First-principles data

formula	space group	case	experiment	functional	remark	result
SnPb₃SSe₃	Pmm2, orthorhombic	neutral Se vacancy (site 3 of 3), 32-atom cell	-	DFT-HSE06	-	calculated widest gap near the Fermi level 0.268 eV; calculated gap between filled and empty levels 0.268 eV
Bi₄MgO₈	P1̄, triclinic	F substituting for O (next to 3 Bi), 1 in 16	-	DSH	doubtful	calculated widest gap near the Fermi level 1.404 eV
In3Ga4AsSb6	P1	neutral Ga-on-In antisite (site 3 of 3), 28-atom cell	-	DFT-HSE06	-	calculated widest gap near the Fermi level 0.302 eV; calculated gap between filled and empty levels 0.302 eV
Sn₂Pb₃MgS₆	P3m1, trigonal	Ge substituting for Pb (site 1 of 3), 1 in 9	-	B3LYP	-	calculated widest gap near the Fermi level 1.155 eV; calculated gap between filled and empty levels 1.155 eV
V₂MgO₅	Cmcm, orthorhombic	Cd substituting for vanadium, 12.5% Cd	-	DD-RSH-CAM	doubtful	calculated widest gap near the Fermi level 3.762 eV
Al₈N₇P	Cm, monoclinic	-	-	DFT-HSE06	-	calculated widest gap near the Fermi level 1.400 eV; calculated gap between filled and empty levels 1.400 eV
BiAgSF₂	Cmcm, orthorhombic	Te substituting for S, 1 in 6	-	B1WC	-	calculated widest gap near the Fermi level 3.018 eV; calculated gap between filled and empty levels 3.018 eV
Ba₃OS₂	P3̄m1, trigonal	neutral Ba vacancy (next to 6 S), 24-atom cell	-	B1WC	-	calculated widest gap near the Fermi level 2.604 eV; calculated gap between filled and empty levels 0.000 eV; net spin moment of the cell 2 μB; largest spin moment on one atom 0.187 μB
Ge₁₁Si	C2, monoclinic	-	-	CAM-B3LYP	-	calculated widest gap near the Fermi level 3.020 eV; calculated gap between filled and empty levels 3.020 eV
Cs2InCl5	I4mm	Cd substituting for In, 1 in 4	-	DD-r2SCANH	-	calculated widest gap near the Fermi level 4.308 eV; calculated gap between filled and empty levels 2.338 eV; net spin moment of the cell 1 μB; largest spin moment on one atom 0.202 μB
GaCrSe₃	Cc, monoclinic	Pb substituting for Cr, 1 in 6	-	DFT-HSE06	-	calculated widest gap near the Fermi level 0.436 eV; calculated gap between filled and empty levels 0.376 eV; net spin moment of the cell 14 μB; largest spin moment on one atom 3.170 μB
KCNSe	P2₁/c, monoclinic	Na substituting for K, 1 in 8	-	DFT-HSE06	-	calculated widest gap near the Fermi level 4.655 eV; calculated gap between filled and empty levels 4.655 eV
calcium metastannate	R3̄, rhombohedral	-	band gap = 4.4 eV (powder, optical absorption)	r2SCAN0	-	calculated widest gap near the Fermi level 6.123 eV; calculated gap between filled and empty levels 6.123 eV
Cd₃MgS₃Se	Cm, monoclinic	-	-	sX-LDA	-	calculated widest gap near the Fermi level 1.820 eV; calculated gap between filled and empty levels 1.820 eV
β-B₃Si	-	Au substituting for Si (site 1 of 2), 1 in 16	undoped B3Si (Imma): band gap = 2.0 eV (diffuse reflectance)	DFT-HSE06	-	calculated widest gap near the Fermi level 1.396 eV; calculated gap between filled and empty levels 0.000 eV
TaBi₂NaO₆	R3, rhombohedral	Zr substituting for Ta, 1 in 4	-	HSE03	-	calculated widest gap near the Fermi level 2.891 eV; calculated gap between filled and empty levels 0.747 eV; net spin moment of the cell 1 μB; largest spin moment on one atom 0.167 μB
ScGaAl2O6	P-3m1	-	-	PBE0	-	calculated widest gap near the Fermi level 5.944 eV; calculated gap between filled and empty levels 5.944 eV
wolframite-type MgWO4	P2/c	-	band gap = 4.06 eV (wolframite, direct, optical absorption)	DFT-HSE06	-	calculated widest gap near the Fermi level 4.846 eV; calculated gap between filled and empty levels 4.846 eV
GaPO₂S₂	P1, triclinic	As substituting for P, 1 in 6	-	DFT-r2SCAN	-	calculated widest gap near the Fermi level 3.004 eV; calculated gap between filled and empty levels 3.004 eV
GeSi₁₃	Cm, monoclinic	-	-	DFT-HSE06	-	calculated widest gap near the Fermi level 1.057 eV; calculated gap between filled and empty levels 1.057 eV
enargite-type copper(I) tetrathiophosphate	-	Sb substituting for S (site 2 of 3), 12.5% Sb	-	DFT-HSE06	-	calculated widest gap near the Fermi level 0.317 eV; calculated gap between filled and empty levels 0.000 eV
gadolinium orthovanadate	I4₁/amd, tetragonal	As substituting for O, 1 in 24	-	DFT-HSE06	doubtful	calculated widest gap near the Fermi level 1.298 eV
GaIn₇P₅As₃	P3m1, trigonal	neutral P vacancy (site 2 of 5), 48-atom cell	-	DFT-r2SCAN	doubtful	calculated widest gap near the Fermi level 0.206 eV
AgIn4AlTe8	P-42m	-	-	r2SCAN+rVV10	-	calculated widest gap near the Fermi level 0.714 eV; calculated gap between filled and empty levels 0.714 eV